Calculated properties

1. Ag1 Ca2 S4 Sb1 [Imma], ordered Imma structure with 62% unlike-atom pairs: DFT-r2SCAN density 4.121 g/cm^3, average distance from each atom to its closest neighbor 2.791 Å, unit-cell edge length a 8.012 Å, unit-cell edge length b 11.20 Å, cell length c 7.872 Å
2. Ag1 Ca1 Sb1 [Pnma], (001) in-plane biaxial strain of +0.5%: DFT-HSE06 unit-cell edge length a 7.765 Å, unit-cell edge length b 4.625 Å, cell length c 8.463 Å, density 5.894 g/cm^3, average distance from each atom to its closest neighbor 2.978 Å, min. Sb–1NN distance 2.870 Å [lab value: Ag1 Ca1 Sb1 (Pnma): a = 7.708, b = 4.59, c = 8.393 Å (diffraction, on the paper's own axes)]